crystal	symmetry	system	functional	remark	result	expt.
rhombohedral Sn3PO4F3	R3	ε_biax = -0.5% in the (0001) plane	HSE06@PBE	-	calculated band-gap energy 4.9 eV	Sn3PO4F3 (R3): optical gap = 4.31 eV (at room temperature, by diffuse reflectance, on a powder)
NbRu3O8	Cmmm	-	GGA-PBE	-	formation energy -1.5 eV atom⁻¹	-
WSe2	-	sheet	PET-OMat-S (machine-learned potential)	-	lowest zone-centre optic mode frequency (negative when imaginary) 168.0 cm^-1	-
ordered Ge0.5Sn0.5S2	-	nanosheet	HSE06	-	calculated direct gap Eg,dir 2.022 eV	-
tetragonal CdSnO2	P4mm	-	HSE06@PBE	-	calculated band-gap energy 1.2 eV	-
SnGeO2S2	Cmmm	at 4 GPa	MACE-MPA-0 (machine-learned potential)	-	atomic volume 15 Å3/atom	-
cubic ordered RbTa0.5Nb0.5O3	Fm-3m	same cell size and shape as K2TaNbO6	GGA-PBE	-	average nearest-neighbour interatomic distance 2.180 Å; avg. NN distance at the Rb site (12 neighbors) 2.848 Å	-
monoclinic HfSnSi2O8	P2	ε_biax = -1% in the (010) plane	r²SCAN	-	average electron effective mass 0.50 m_0	-
Pd3Ni4	R-3m	no spin	LDA	doubtful: it includes the strain energy of another functional's geometry	E − E(FM start) 38.64 meV per Ni atom	-
monoclinic ordered In0.5Ga0.5AlSe3	Cm	-	LDA	-	average electron effective mass 0.20 m_0	-
monoclinic Cs3La3Si2Cl4	Cc	-	PET-OMat-S+D3(BJ) (machine-learned potential)	without LO-TO splitting	ω_max(Γ) 304 cm^-1	-
SnI2	-	nanosheet	HSE06@PBE	-	electron affinity (EA) 3.5 eV	-
tetragonal Ca2BiTaO6	P4/mmm	-	r²SCAN	-	formation energy -2.4 eV atom⁻¹	-
rhombohedral Ti2Ru4PtAl3	R3m	+1.5% [0001] uniaxial strain	PET-OMat-S (machine-learned potential)	-	atomic volume 14 Å3/atom	-
tetragonal ordered Sr0.5Ca0.5SnO3	P4/mmm	-	GGA-PBEsol	-	formation energy -2.2 eV atom⁻¹	-
hexagonal Na3Bi	P63/mmc	-	GGA-PBEsol	-	atomic volume 30 Å3/atom	-
TaS2	-	sheet	GGA-PBE	-	average nearest-neighbour interatomic distance 2.484 Å; thickness excluding van der Waals radii 3.130 Å; unit cell dimension a 3.342 Å; avg. NN distance at the Ta site (6 neighbors) 2.484 Å	-
WVSe4	P21/c	spins ferromagnetic	GGA-PBEsol	-	total magnetic moment per atom 0.2 μB per atom	-
orthorhombic ordered Hf0.5Zr0.25Ti0.25O2	Amm2	-	GW (G0W0@PBEsol)	-	calculated band-gap energy 4.5 eV	-
hexagonal HfC	P6_3/mmc	-	MACE-MPA-0 (machine-learned potential)	-	atomic volume 14 Å3/atom	-
orthorhombic SnO	Pmn2_1	+0.5% [001] uniaxial strain	GLLB-SC	-	calculated direct gap Eg,dir 2.928 eV	unstrained SnO (P4/nmm): smallest direct gap = 2.27 eV
orthorhombic Cu3Se2	Cmm2	ε_biax = -3.6% in the (001) plane	PET-MAD-S 1.6 (machine-learned potential)	-	atomic volume 17 Å3/atom	unstrained Cu3Se2 (P-421m): volume = 17.54 Å³/atom (diffraction)
tetragonal TiOF2	P4/mmm	P = 6 GPa	GW (G0W0@LDA)	-	calculated direct gap Eg,dir 4.319 eV	-
trigonal CrMnP2	P-3m1	-	PET-OMat-S (machine-learned potential)	-	lowest zone-centre optic mode frequency (negative when imaginary) 211.8 cm^-1	-
monoclinic ordered Ga1.5Al0.5O3	Cm	-	GGA-PBEsol	-	formation energy -2.3 eV atom⁻¹	-
CoSn	Pm-3m	-	GGA-PBEsol	-	B0 138 GPa	-
LiAg3I4	C2/m	-	GGA-PBE	-	atomic volume 29 Å3/atom	-
ScAlO3	R3c	+3% biaxial strain in the (0001) plane	GLLB-SC	doubtful	average electron effective mass 0.97 m_0	-
rhombohedral ordered Ba0.5Ca0.5F2	R-3m	-	PET-MAD-S 1.6 (machine-learned potential)	-	formation energy -4.2 eV atom⁻¹	-
HfZr2O6	C2	-3% uniaxial strain along [001]	GGA-PBE	-	unit cell dimension a 10.89 Å; b-axis lattice constant 6.292 Å; c-axis lattice parameter 6.616 Å; crystal density 3.347 g/cm^3; average nearest-neighbour interatomic distance 1.958 Å; shortest O–neighbor distance in the first coordination shell 1.957 Å	-
orthorhombic ordered Sn0.2Si0.8C	Imm2	-	GGA-PBE	-	reciprocal of the direction-averaged inverse hole effective mass 0.599 m_0	-
orthorhombic Zr2SiN4	Imma	same cell size and shape as Ge2SiN4	GGA-PBEsol	-	density of states N(E) averaged over approximately EF ± 0.4 eV 0.049 states/eV per atom	-